First-principles data

ZrPt₄S₅Se₅ [#8], Bi_Se (site 2 of 5), 10% Bi-doped / HSE06+D3(BJ) / theoretical maximum gap around the Fermi energy 0.224 eV / theoretical HOMO-LUMO gap 0.000 eV
In₅GaP₄Sb₂ [#21], Pᵢ[0], 24 atoms per supercell / HSE06 / theoretical maximum gap around the Fermi energy 0.693 eV / theoretical HOMO-LUMO gap 0.000 eV
Cd₃ZnSeTe₃ [#25], Sb_Cd (next to 1 Se and 3 Te), 1 of 12 replaced / PBEsol (remark: doubtful: the moment doesn't fit the electron count, so bands are partly filled on this k-mesh) / theoretical maximum gap around the Fermi energy 0.723 eV / theoretical HOMO-LUMO gap 0.000 eV
cadmium hexafluorozirconate [#225], V_Zr[0], 32 atoms per supercell / r²SCAN / theoretical maximum gap around the Fermi energy 5.607 eV / theoretical HOMO-LUMO gap 0.000 eV
In₃AlSb₄ [#121], Ga_In (site 2 of 2), 1 of 12 replaced / r²SCAN / theoretical maximum gap around the Fermi energy 0.511 eV / theoretical HOMO-LUMO gap 0.511 eV
RuAl₂ [#139], Ge_Al, 1 of 32 replaced / HSE06 (remark: doubtful) / theoretical maximum gap around the Fermi energy 0.356 eV / theoretical HOMO-LUMO gap 0.000 eV; vs experiment: undoped RuAl2 (Fddd): band gap = 0.3 eV (polycrystal, 95% dense, Arrhenius fit of resistivity above 500 K)
Mg3Cd2Zn2O7 [Cm], neutral Cd-on-Zn antisite (site 2 of 2), 42-atom cell / DD-PBE0 / theoretical maximum gap around the Fermi energy 3.001 eV / theoretical HOMO-LUMO gap 3.001 eV
rock-salt scandium mononitride [#225], Pd_Sc, 1 of 16 replaced / vdW-DF3-opt1 / theoretical maximum gap around the Fermi energy 0.203 eV / theoretical HOMO-LUMO gap 0.000 eV; vs experiment: undoped ScN (Fm-3m): band gap = 0.9 eV
zircon gadolinium vanadate, Bi_V, 1 of 6 replaced / HSE06 / theoretical maximum gap around the Fermi energy 3.716 eV / theoretical HOMO-LUMO gap 3.716 eV / net spin magnetization integrated over the cell 42 μ_B / maximum site-projected spin moment 6.955 μ_B
Ga6P4AsSb [P3m1], neutral As-on-P antisite (site 3 of 4), 36-atom cell / HSEsol / theoretical maximum gap around the Fermi energy 0.548 eV / theoretical HOMO-LUMO gap 0.548 eV
CrVO4-type indium(III) phosphate, Ge_In, 1 of 6 replaced / r2SCAN-L / theoretical maximum gap around the Fermi energy 1.376 eV / theoretical HOMO-LUMO gap 0.202 eV; vs experiment: undoped InPO4 (orthorhombic, Cmcm): band gap = 4.5 eV
CaO₄Cl₂, V_Ca[0] in a sheet, 28 atoms per supercell / PBEsol / theoretical maximum gap around the Fermi energy 2.703 eV / theoretical HOMO-LUMO gap 0.000 eV
pyrite-type SiN₂, Se_N, 1 of 16 replaced / RS-DDH / theoretical maximum gap around the Fermi energy 2.794 eV / theoretical HOMO-LUMO gap 1.730 eV / net spin magnetization integrated over the cell 1 μ_B / maximum site-projected spin moment 0.308 μ_B
SrLa₂O₄ [#227], Hf_La, 1 of 8 replaced / r2SCAN+D3(BJ)-ATM / theoretical maximum gap around the Fermi energy 3.386 eV / theoretical HOMO-LUMO gap 0.000 eV
HfK<sub>2</sub>H<sub>6</sub> [#189], rubidium dopant on a potassium site, 16.7% Rb doping / vdW-DF-cx / theoretical maximum gap around the Fermi energy 3.810 eV / theoretical HOMO-LUMO gap 3.810 eV
Ag2TlAlS4 [I-4], Zn substituting for Ag (site 1 of 2), 1 in 8 / DD-RSH-CAM / theoretical maximum gap around the Fermi energy 1.337 eV / theoretical HOMO-LUMO gap 0.000 eV